Simulation summary

Task: estimate the DFT (r2SCAN) result for In2Ga2NAs3 (space group P3m1, trigonal).
Answer: calculated energy band gap 0.0 eV

Task: estimate the r2SCAN+rVV10 result for ordered Hf2.5Ti0.5Fe2Ni (space group I4/mmm, tetragonal).
Answer: calculated energy band gap 0.0 eV

Task: estimate the r2SCAN+SOC result for TaNb2C2 (space group Immm, orthorhombic) (in the ZrNb2C2 lattice).
Answer: calculated energy band gap 0.0 eV

Task: estimate the HLE17 result for Sn3GeO8 (space group P-4m2) (at 5 GPa).
Answer: calculated energy band gap 1.7 eV

Task: estimate the hybrid DFT (HSE06) result for W4C3 (space group R3m, rhombohedral).
Answer: calculated energy band gap 0.0 eV

Q: What does BEEF-vdW give for ordered Mg0.25Hg0.75Te (space group Amm2, orthorhombic) (in the CdHg3Te4 lattice)?
A: The calculated energy band gap is 0.0 eV.

Q: What does DD-r2SCANH give for ordered Ga0.8Al0.2Sb (space group R3m, rhombohedral)?
A: The calculated energy band gap is 0.8 eV.
In the lab, Ga0.8Al0.2Sb (alloy, F-43m) shows a band gap of 0.94 eV (300 K, cast ingot, p-type 8.6e17 to 2.8e18 cm-3, optical).

Q: What does DSH give for ordered Sr0.25Ca0.75Cl2 (space group Pm-3m, cubic)?
A: The calculated energy band gap is 8.0 eV.

Q: What does HSEsol give for NbPt (space group P4/nmm)?
A: The calculated energy band gap is 0.0 eV.
Experiment gives NbPt (phase not stated) a band gap of 0 eV (a metal, no gap).

Q: What does WC give for GaAl2N3 (space group P3m1)?
A: The calculated energy band gap is 2.9 eV.
Experiment gives GaAl2N3 (alloy, P63mc) a band gap of 4.87 eV (film, optical transmittance and reflectance).

Task: estimate the DFT (r2SCAN) result for Fe2Co (space group P-3m1) (-1.5% biaxial strain in the (0001) plane).
Answer: calculated energy band gap 0.0 eV

Task: estimate the HISS result for CaCdAl8O14 (space group C2, monoclinic) (+1.5% strain applied along the [010] axis).
Answer: calculated energy band gap 6.1 eV

Q: What does RS-DDH+SOC give for InBiTa2O8 (space group P-1, triclinic) ((001) in-plane biaxial strain of +1.6%, no out-of-plane cell relaxation)?
A: The calculated energy band gap is 4.6 eV.

Q: What does DFT (PBEsol) give for Pb4HgSe2Te3 (space group R3m, rhombohedral)?
A: The calculated energy band gap is 0.3 eV.

Task: estimate the r2SCAN+rVV10 result for CrSnO2 (space group P63/mmc, hexagonal) (under biaxial strain of -0.75% in the (11-20) plane).
Answer: calculated energy band gap 0.0 eV

Q: What does HSEsol give for kesterite Ag2ZnSnTe4 (under biaxial strain of +2.25% in the (001) plane)?
A: The calculated energy band gap is 0.8 eV.

Task: estimate the hybrid DFT (HSE06) result for CsGaSe2 (space group C2/c, monoclinic).
Answer: calculated energy band gap 3.5 eV

Q: What does hybrid DFT (HSE06) give for Y2O3 (space group R-3c, rhombohedral)?
A: The calculated energy band gap is 6.1 eV.
As measured, Y2O3 (bixbyite, Ia-3) has a band gap of 5.5 eV.

Q: What does r2SCAN+D4 give for In5N4P (space group R3m, rhombohedral)?
A: The calculated energy band gap is 0.0 eV.

Q: What does optB88-vdW give for AlW2Mo5 (space group I4/mmm, tetragonal)?
A: The calculated energy band gap is 0.0 eV.

Task: estimate the DFT (r2SCAN) result for chalcopyrite AgInTe2 (under biaxial strain of -0.8% in the (100) plane).
Answer: calculated energy band gap 0.6 eV
Measurements on unstrained AgInTe2 (chalcopyrite, I-42d) find a band gap of 0.95 eV (thermal gap at 0 K).

Task: estimate the GFN1-xTB (tight binding) result for SnGe12Si3 (space group P3m1) (-1.5% biaxial strain in the (0001) plane).
Answer: calculated energy band gap 0.0 eV

Q: What does r2SCAN+rVV10 give for Ag3AlB8 (space group P6/mmm, hexagonal)?
A: The calculated energy band gap is 0.0 eV.

Task: estimate the DFT (PBEsol) result for AlB2-type HfB2 (+3% strain applied along the [11-20] axis).
Answer: calculated energy band gap 0.0 eV
Experiment gives unstrained HfB2 (P6/mmm) a band gap of 0 eV (a metal, no gap).

Q: What does DFT (LDA) give for Pb5CdS5Se (space group P3m1, trigonal)?
A: The calculated energy band gap is 0.4 eV.

Q: What does hybrid DFT (HSE06) give for SrLiBi (space group P63/mmc)?
A: The calculated energy band gap is 1.2 eV.

Task: estimate the DFT (LDA) result for Zr3FeRh2 (space group P4/mmm).
Answer: calculated energy band gap 0.0 eV

Q: What does hybrid DFT (HSE06) give for LiAgAl2S4 (space group I-4, tetragonal)?
A: The calculated energy band gap is 3.9 eV.

Q: What does B3PW91 give for CdBe4Te5 (space group I-4m2, tetragonal)?
A: The calculated energy band gap is 3.0 eV.

Task: estimate the HSEsol result for zinc blende ZnS (space group F-43m, cubic).
Answer: calculated energy band gap 3.2 eV
Experiment gives it a band gap of 3.6 eV (β, 0 K).

Task: estimate the PBE0 result for TiGe3O8 (space group C222, orthorhombic).
Answer: calculated energy band gap 5.5 eV

Q: What does hybrid DFT (HSE06) give for TaNbBi2 (space group Pmm2) (+2% biaxial strain in the (010) plane, other dimensions held)?
A: The calculated energy band gap is 0.0 eV.